Computed values

At the DFT-PBEsol level, Nb2CAs MAX phase [No. 194] ((0001) plane strained biaxially by -0.75%) shows a computed band gap Eg of 0.0 eV. Measurements on unstrained Nb2CAs (P63/mmc) find a band gap of 0 eV (a metal, no gap).

According to optB88-vdW, Mo3WS8 [No. 25] has a computed band gap Eg of 0.8 eV.

At the HSEsol level, potassium metasilicate (K2SiO3) [No. 15] shows a computed band gap Eg of 4.2 eV.

At the DFT-HSE06 level, tungsten disulfide (WS2) [No. 194] (under biaxial strain of +3.6% in the (0001) plane, other dimensions fixed) shows a computed band gap Eg of 1.1 eV. As measured, unstrained WS2 (P63/mmc) has a band gap of 1.35 eV (indirect, bulk).

At the HSE06@PBE level, CsLiClBr [R3m] (at 1.5 GPa) shows a computed band gap Eg of 5.4 eV.

At the DFT-r2SCAN level, palmierite-type Nb2Ba3O8 [No. 166] (under uniaxial strain of +4.5% in the [1-100] direction, other dimensions fixed) shows a computed band gap Eg of 5.1 eV.

According to DFT-PBE, zirconium cobalt hydride (ZrCoH3) [No. 63] ([001]–[010] shear strain: +1.12%) has a computed band gap Eg of 0.0 eV.

At the DFT-PBEsol level, Ga3InN4 [R-3m] (at 20 GPa) shows a computed band gap Eg of 0.9 eV. When In0.25Ga0.75N (alloy, wurtzite, P63mc) is measured, the band gap is 2.71 eV (film, spectroscopic ellipsometry).

According to GW (G0W0 from PBE), Al5InP2As4 [No. 25] has a computed band gap Eg of 1.8 eV.

According to DFT-r2SCAN, AgBaLaTeO6 [F-43m] has a computed band gap Eg of 0.8 eV.

According to HSE06@PBE, InY2N3 [No. 15] has a computed band gap Eg of 2.4 eV.

According to GW (G0W0 from PBE), HfSnSSe3 [P3m1] (+3% biaxial strain in the (0001) plane, other dimensions held) has a computed band gap Eg of 1.2 eV.

At the DFT-r2SCAN level, Nb3TaSe8 [No. 10] (uniaxially strained by -1.5% along [100]) shows a computed band gap Eg of 0.0 eV.

According to DFT-HSE06, Ga4GeTe7 [No. 164] has a computed band gap Eg of 0.0 eV.

At the optB88-vdW level, NbSTe [P-6m2] (+1.2% shear strain between [1-100] and [0001]) shows a computed band gap Eg of 0.0 eV.

According to HSE06@PBE, Rb3NaH4 [No. 47] (uniaxially strained by +0.5% along [010]) has a computed band gap Eg of 3.3 eV.

At the LAK level, InBi3N4 [No. 221] shows a computed band gap Eg of 0.0 eV.

According to DFT-HSE06, Sn4Ge9Si3 [No. 156] (remark: doubtful: the step to a band edge, which was taken from another method's bands, may not hold here) has a computed band gap Eg of 0.0 eV.

According to DFT (LDA), ScNiP [F-43m] has a computed band gap Eg of 0.7 eV.

At the DFT-r2SCAN level, Cu3N [P6322] shows a computed band gap Eg of 0.0 eV. Experiment gives Cu3N (phase not stated) an optical gap of 1.48 eV (powder, direct gap, Cu second phase present).

At the DFT-HSE06 level, a sheet of GaAgSeTe shows a computed band gap Eg of 0.0 eV.

At the DFT-PBE level, TiZr [No. 164] shows a computed band gap Eg of 0.0 eV.

At the DFT-PBE level, a sheet of MoNbSe2Te2 (both in-plane lattice constants changed by +1.5%) shows a computed band gap Eg of 0.0 eV.

At the PBE+D3 level, B6N5P [No. 187] shows a computed band gap Eg of 0.5 eV.

According to HSE03, a sheet of germanium telluride (GeTe) (both in-plane lattice constants changed by -1%) has a computed band gap Eg of 0.5 eV.

At the PBEsol+SOC level, beta′-ZnAg shows a computed band gap Eg of 0.0 eV. In experiments on ZnAg (phase not stated), the band gap is 0 eV (metallic, no gap).

At the DFT-r2SCAN level, Hg5SeTe4 [R3m] shows a computed band gap Eg of 0.0 eV.

At the DFT (LDA) level, Cd2ZnS2Se [P3m1] shows a computed band gap Eg of 0.6 eV.

According to r2SCAN+D3(BJ), rocksalt sodium bromide has a computed band gap Eg of 5.1 eV. Experimentally, it has a band gap of 7.5 eV (rock-salt, approximate).

According to GW (G0W0 from PBE), calcium fluoride (CaF2) [No. 26] ([100]–[010] shear strain: +3.38%) has a computed band gap Eg of 10.0 eV. Measurements on unstrained CaF2 (Fm-3m) find a band gap of 11.92 eV.

At the DFT-PBE level, InGaAl2O6 [Cm] (+0.5% uniaxial strain along [001]) shows a computed band gap Eg of 2.8 eV.

At the DFT (LDA) level, VSSe [P-6m2] (spins ferromagnetic) shows a computed band gap Eg of 0.0 eV.